Bi substituting for Sb (site 1 of 4) in Ge2Sb4SeTe7 (Cm) (1 in 12) was studied in PBE0, where its calculated widest gap near the Fermi level equals 0.630 eV and its calculated gap between filled and empty levels equals 0.630 eV. The (101) surface of La₅Ag₄Cu (P4/mmm) (t_film = 14.5 Å) was studied in r2SCAN, where its mean distance to the nearest neighbour equals 3.058 Å, its distance between the film's outermost nuclei equals 13.88 Å and its shortest distance between two atoms equals 2.710 Å. The (100) surface of ordered CdSe₀.₈Te₀.₂ (I4̄) (t_film = 14.6 Å) was studied in r2SCAN, where its ionization potential equals 5.7 eV. The (100) surface of SrLaGaO₄ (I4mm) (t_film = 9.6 Å) was studied in r2SCAN+D3(BJ)-ATM, where its calculated smallest direct gap equals 3.121 eV. Within MS-B86bl, the point defect Nb_Ta in LaTa₄O₁₂ (Im3̄m) (1/8 substitution) (remark: doubtful: it includes the strain energy of another functional's geometry) is found to have a substitution energy of 0.5 eV. Ti₃Ru₃IrPt₂Sn₃ (Imm2) was studied in MACE-MPA-0 (machine-learned potential), where its energy of formation equals -0.6 eV per atom. Within HSE06, the (11-20) surface of SrMgNiGa (R3m) (4.2 Å film) is found to have a calculated band gap of 0.0 eV. Within r2SCAN+rVV10, the point defect Ni_Cu in MgCu₂In (P6₃/mmc) (1/12 substitution) is found to have a substitution energy of 0.0 eV. The neutral point defect Vac_Ca (site 1 of 2) in Ca₈As₅S (I4̄) (periodic cell with 28 atoms) was studied in LDA, where its density of states within about 0.4 eV of the Fermi level equals 0.035 states/eV per atom. The point defect Bi_Ti in Ti₂AlN (P6₃/mmc) (1/16 substitution) was studied in HSE06, where its substitution energy equals 5.6 eV. W substituting for Ta in TaZn3 (P4/mmm) (1 in 8) was studied in BEEF-vdW (remark: doubtful: it includes the strain energy of another functional's geometry), where its substitution energy equals 0.9 eV. GeO₂ (Pnma) was studied in HSE06, where its calculated band gap equals 5.1 eV. Experiment gives GeO2 (rutile, P42/mnm) a band gap of 4.68 eV. Y₂ScHf₃Ir₆ (Immm) was studied in r2SCAN, where its volume equals 18 Å³ per atom. YCu₄As₂ (P4₂/mnm) was studied in PET-OMAD-S (machine-learned potential) (remark: without LO-TO splitting), where its top optical phonon equals 236 cm⁻¹. Within r2SCAN+D3(BJ), InAl₂N₃ (Cc) is found to have an energy of formation of -1.1 eV per atom. Within PBEsol, ordered Hg₀.₂₅Zn₀.₇₅S (P3m1) is found to have a calculated band gap of 0.8 eV. Within r2SCAN, Mn substituting for Nb in Nb3Rh (Pm-3n) (1 in 24) is found to have a lattice constant a of 5.134 Å, a mean distance from the doped site to its 14 nearest neighbours of 2.966 Å and a change in volume per atom of -0.832 %. Within PET-OMat-S (machine-learned potential), YbMn₂Ge₂ (I4/mmm) is found to have an energy of formation of -0.5 eV per atom. The point defect Si_P in α-CuP₂O₄H₄ (25% Si-doped) was studied in rVV10, where its net spin moment of the cell equals 0.998 μB and its largest spin moment on one atom equals 0.617 μB. LaAlO₃ (C2/c) was studied in revTPSS (remark: doubtful: it includes the strain energy of another functional's geometry), where its energy of formation equals -3.2 eV per atom. As measured, LaAlO3 (perovskite, R-3c) has a formation enthalpy of -1801.6 kJ/mol (298 K). FeGa3 (P42/mnm) was studied in r2SCAN, where its lattice constant a equals 6.185 Å and its lattice constant c equals 6.496 Å. Measurements on FeGa3 (P42/mnm) find a = 6.267, c = 6.56 Å (tetragonal, powder XRD). NiV₂F₁₂ (P1̄) was studied in rVV10, where its net moment equals 0.1 μB per atom. The (110) surface of Ba₃Cu₂Si₄ (C2/m) (t_film = 7.7 Å) was studied in HISS+SOC (remark: doubtful: it includes the strain energy of another functional's geometry), where its surface energy equals 0.7 J/m². Within PBEsol, the point defect Mg_Sc in ScZr₃Ru₄ (R3̄m) (1/4 substitution) is found to have a substitution energy of 1.1 eV. Within r2SCAN, the (100) surface of Bi₃SbS₆ (Cmc2₁) (t_film = 10.9 Å) (remark: doubtful: the cells may differ in a second way, such as a distortion that only some of them made, so their differences needn't come from the stated change) is found to have an ionization potential of 5.4 eV. The (101̄0) surface of RuIr₂Co₂ (P3̄m1) (t_film = 9.2 Å) was studied in r2SCAN, where its density of states within about 0.2 eV of the Fermi level equals 1.045 states/eV per atom, its spin polarisation near the Fermi level equals -17.94 % and its largest spin moment on one atom equals 2.119 μB. A (11-20) film of IrRhZn4Si2 (about 8 Å thick) was studied in HSE06, where its work function equals 4.9 eV. The (100) surface of HfIrGe (Pnma) (t_film = 12.9 Å) was studied in r2SCAN+D3(BJ)+SOC, where its work function equals 3.2 eV. Within TASK, the point defect F_C (6-fold site) in rhombohedral Al₄C₃ (R3̄m) (1/21 substitution) is found to have a calculated widest gap near the Fermi level of 1.871 eV and a calculated gap between filled and empty levels of 0.000 eV. As measured, undoped Al4C3 (R-3m) has a band gap of 3.0 eV (approximate value). Within HSE06, the neutral point defect Vac_O (next to 1 Al and 1 Fe) in Sr₂FeAlO₆ (P4/mmm) (periodic cell with 40 atoms) (remark: doubtful) is found to have a net spin moment of the cell of 15.07 μB. Within LDA, a neutral Zn interstitial in Ca2Zn3Ga4Al (P-4m2) (30-atom cell) is found to have a density of states within about 0.4 eV of the Fermi level of 0.259 states/eV per atom. Within PBEsol, the point defect Cl_Se in Ca₄N₂Se (Cmcm) (1/4 substitution) (remark: doubtful: the moment doesn't fit the electron count, so bands are partly filled on this k-mesh) is found to have a net spin moment of the cell of 0.767 μB and a largest spin moment on one atom of 0.057 μB.